Crystal & Space group & System & Theory & Remark & Result & observed \\
\hline
Cr2Mn3Al & P4/mmm & at 5 GPa & rSCAN & - & average volume per atom 10.9 A^3/atom & - \\
Ta$_{4}$Ni$_{2}$S$_{11}$O & Cm & - & r2SCAN & - & density ρ 5.947 g/cm^3; average nearest-neighbour interatomic distance 2.227 Å; a-axis lattice constant 8.177 Å; unit-cell parameter b 8.017 Å; length of lattice vector c 10.32 Å; β angle of the conventional unit cell 92.48 degrees & - \\
AlPtTa & I4mm & - & WC & - & E$_{f}$ -0.67 eV atom⁻¹ & - \\
Sn$_{2}$Au$_{2}$Ca & I4/mmm & - & HISS & - & average DOS within approximately ±0.2 eV of the Fermi level 0.269 states/eV per atom & - \\
CsK2OI & P4/mmm & - & sX-LDA & - & computed E$_{gap}$ 1.32 eV & - \\
Na$_{3}$HF$_{2}$ & Immm & - & PBEsol & - & E$_{f}$ -1.87 eV atom⁻¹ & - \\
VNbZrN$_{3}$ & Cm & on the lattice of TaNbVN3 & HSE06 & - & average DOS within approximately ±0.2 eV of the Fermi level 0.409 states/eV per atom & - \\
InHf$_{2}$C MAX phase & - & at 12 GPa & PBEsol & - & intrinsic resistivity at 300 K 10.7 μΩ cm & InHf2C (P63/mmc) at ambient pressure: resistivity 20 μΩ cm (polycrystal, 295 K) \\
PbTl$_{2}$HgBr$_{4}$ & C2/m & -2.25% biaxial strain in the (010) plane & r2SCAN & - & softest optical mode frequency at q = 0 (negative if unstable) 18.82 cm⁻¹; average electronic part of the relative permittivity 5.388; zero-frequency electronic refractive index (directional average) 2.321 & - \\
chalcopyrite InAgS$_{2}$ & - & - & TPSSh & - & computed E$_{gap}$ 1.21 eV & band gap 1.9 eV (chalcopyrite) \\
Ru7Pd & Im-3m & - & HSEsol & - & computed E$_{gap}$ 0.00 eV & - \\
ZnCa$_{2}$O$_{3}$ & P$\bar{3}$m1 & - & PBEsol & - & average electronic part of the relative permittivity 4.322; zero-frequency electronic refractive index (directional average) 2.079; Δn (n$_{e}$ − n$_{o}$) -0.046 & - \\
TaSn & I4/mmm & - & LDA & - & average volume per atom 21.6 A^3/atom & - \\
GaSnSe3 & P-31m & - & HSE06+D3(BJ) & - & computed minimum direct band gap 1.068 eV & - \\
1T-TaS$_{2}$ & - & +2.4% uniaxial strain along [11-20] & rVV10 & without LO-TO splitting & ω$_{max}$(Γ) 356 cm⁻¹ & unstrained TaS2 (2H, P63/mmc): highest zone-centre phonon 400 cm⁻¹ (Raman spectroscopy) \\
Mg2In3GaO8 & R-3m & - & MACE-MPA-0 (machine-learned potential) & - & softest optical mode frequency at q = 0 (negative if unstable) 78.14 cm⁻¹ & - \\